First-principles data

rhombohedral TlSiP (R3m) was studied in DFT-r2SCAN, where its ΔE$_f$ equals 0.16 eV atom⁻¹.

tetragonal Pt$_5$SnSi (P4/mmm) was studied in DFT (LDA), where its calculated bandgap equals 0.00 eV.

Within DFT-HSE06, rhombohedral Cd$_3$S$_2$Se (R3m) is found to have a calculated minimum direct band gap of 1.675 eV.

tetragonal Bi$_2$OS$_2$ (P4/nmm) (ε$_{biax}$ = +3% in the (001) plane) was studied in vdW-DF-C09, where its calculated bandgap equals 0.75 eV. In experiments on Bi2OS2 (P4/nmm), the optical gap is 0.99 eV (from a Tauc plot that assumes a direct transition, at an unstated temperature, by diffuse reflectance, on a powder).

O1-NiO2 (P-3m1) (-0.8% uniaxial strain along [1-100]) was studied in HSE06+D3, where its softest optical mode frequency at q = 0 (negative if unstable) equals 575.2 cm^-1.

tetragonal TiIrAl$_5$ (P4/mmm) was studied in DFT-PBEsol, where its bulk modulus B equals 126 GPa.

hexagonal VC$_2$ (P6/mmm) (fixed VB$_2$ cell) was studied in AM05, where its total magnetic moment per atom equals 0.00 μB per atom.

Rb4K4SeS3 (Pm) was studied in MACE-MPA-0 (machine-learned potential), where its mean atomic volume equals 34.1 A^3/atom.

cubic BaOsO$_3$ (Pm$\bar{3}$m) (pressurized to 12 GPa) was studied in DFT-r2SCAN, where its mean atomic volume equals 12.3 A^3/atom.

Within DFT-r2SCAN, CoAuBi3 (P21/m) (+2% biaxial strain in the (001) plane, other dimensions held) is found to have a nearest-neighbor distance averaged over all atoms of 2.754 Å, a d$_{min}$(Bi–first shell) of 2.687 Å and a distance from Bi to its farthest first-shell neighbor of 3.065 Å.

orthorhombic FeP$_2$ (Immm) was studied in PET-OMat-S (machine-learned potential), where its ω$_{max}$(Γ) of the simulation cell equals 393.6 cm^-1.

RbMoTeO6 (P312) (+1% uniaxial strain along [0001], other dimensions held) was studied in DFT (LDA), where its average DOS within approximately ±0.2 eV of the Fermi level equals 0.215 states/eV per atom.

hexagonal Ni$_6$InSn (P$\bar{6}$m2) was studied in GAM, where its mean atomic volume equals 13.1 A^3/atom.

Within DFT-PBEsol, Ba2InGa3 (Cm) is found to have a longitudinal wave velocity of the polycrystalline aggregate of 3.486 km s⁻¹, a speed of sound (shear waves, polycrystal) of 2.140 km s⁻¹ and an elastic-constant Debye temperature T$_D$ of 236.1 K.

Within MACE-MPA-0 (machine-learned potential), rhombohedral Ga$_5$N$_2$P$_2$As (R3m) is found to have a ΔE$_f$ of -0.21 eV atom⁻¹.

Within DD-r²SCANH+SOC, BaSnF6 (Fm-3m) (+1.6% biaxial strain in the (001) plane) (remark: doubtful: the k-points may have missed a band edge, or a crossing of bands) is found to have a calculated bandgap of 12.70 eV.